1. hexagonal GaS, two-dimensional crystal, 2 layers thick: r2SCAN+D3(BJ) E_vac − E_CBM 3.76 eV
2. clausthalite (PbSe), (001) surface, 18.3 Å thick: GGA-PBEsol E_vac − E_CBM 3.81 eV; vs lab value: PbSe (Fm-3m): electron affinity = 4.2 eV
3. NbVO5 (Cm), (010) surface, 9.3 Å thick: GGA-PBEsol E_vac − E_CBM 5.04 eV
4. ordered ZnS0.5Se0.5 (P3m1), (11-20) surface, 7.9 Å thick: GGA-PBE E_vac − E_CBM 3.69 eV
5. ordered Ge2PBr0.5Cl0.5, two-dimensional crystal: GGA-PBEsol (remark: doubtful) E_vac − E_CBM 4.24 eV
6. BaSnF4 (P4/nmm), sheet, 2 layers: PBEsol+D3 E_vac − E_CBM 2.26 eV
7. In2GaSb3Te9, two-dimensional crystal: PBE0@PBE (remark: doubtful) E_vac − E_CBM 4.25 eV
8. Janus SnSSe, two-dimensional crystal, 1 ML: PBE+D3 (remark: doubtful) E_vac − E_CBM 5.10 eV
9. NaZnSb, (100) film, about 9 Å thick: GGA-PBE E_vac − E_CBM 3.30 eV
10. ZrTiSeS5 (Pm), sheet, 1 layer: r²SCAN (remark: doubtful) E_vac − E_CBM 5.15 eV
11. InGaAlP3 (Imm2), (010) surface, 8.0 Å film: HSE06@PBE E_vac − E_CBM 3.83 eV
12. ordered In0.5Ga0.5P0.5As0.5 (Pm), (010) surface, 18.3 Å thick: HSE06@PBE E_vac − E_CBM 3.78 eV
13. AlSb, (110) surface, 8.7 Å thick: HSEsol E_vac − E_CBM 4.06 eV; vs lab value: electron affinity = 3.65 eV (single crystal, (110) face, photoelectric threshold minus gap)
14. rhombohedral LaAlO3 (R-3c), (11-20) surface, 10.7 Å film: PBE0@PBE E_vac − E_CBM 1.59 eV
15. Sr2TiSnO6 (I4/m), (100) surface, 5.7 Å thick: GGA-PBE E_vac − E_CBM 2.49 eV
16. BC8 C, (001) surface, 8.9 Å film with H-terminated surfaces: DFT-LDA E_vac − E_CBM 1.13 eV
17. HfSSe, neutral hafnium monovacancy (V(Hf)) (next to 1 S and 5 Se) in a sheet, supercell of 27 atoms: GGA-PBE (remark: doubtful) E_vac − E_CBM 4.86 eV
18. ordered GeS0.5Te0.5 (Cm), (010) surface, 8.0 Å thick: DFT-LDA E_vac − E_CBM 4.24 eV
19. Cu3BrI2 (Imm2), (100) surface, 4.2 Å thick: HSE E_vac − E_CBM 2.46 eV
20. V3ReS8, two-dimensional crystal: r²SCAN E_vac − E_CBM 5.85 eV
21. ZrO2, (010)-oriented film, t ≈ 10 Å, outermost O atoms replaced with S: GGA-PBE E_vac − E_CBM 4.69 eV
22. rock-salt SrS (Fm-3m), (110) surface, 12.7 Å film: SCAN E_vac − E_CBM 1.73 eV
23. ordered WS0.5Se1.5 (Pmn21), two-dimensional crystal, 1 ML: PBE+D3(BJ) (remark: doubtful) E_vac − E_CBM 3.67 eV
24. HfO2 (Pca21), (100) surface, 7.9 Å thick: DFT-LDA E_vac − E_CBM 3.40 eV; vs lab value: HfO2 (phase not stated): electron affinity = 2.5 eV
25. alpha-SnSe, two-dimensional crystal, 2 layers thick: HSE06@PBE E_vac − E_CBM 3.38 eV; vs lab value: SnSe (orthorhombic (GeS-type, Pnma)): electron affinity = 4.03 eV ((100) face, photoemission plus optical absorption)
26. GaSBr, two-dimensional crystal: TPSS E_vac − E_CBM 4.77 eV
27. ferroelectric NaNO2, (010) surface, 8.1 Å thick: r²SCAN E_vac − E_CBM 4.39 eV
28. In2Al2PAs3 (Cm), (010) surface, 10.2 Å film: PBEsol+D3 E_vac − E_CBM 4.25 eV
29. Sb2SSeI2 (Pmc21), two-dimensional crystal, 1 ML: PBE+D3(BJ) E_vac − E_CBM 4.35 eV
30. SbPO4 (P21/m), (010) surface, 7.3 Å thick: GGA-PBEsol E_vac − E_CBM 3.02 eV
31. GeCrTe3 (R-3), two-dimensional crystal, 1 ML: PBE+D3(BJ) E_vac − E_CBM 4.59 eV
32. SnGeSeTe (P4mm), (110) surface, 8.9 Å film: GGA-PBEsol E_vac − E_CBM 4.03 eV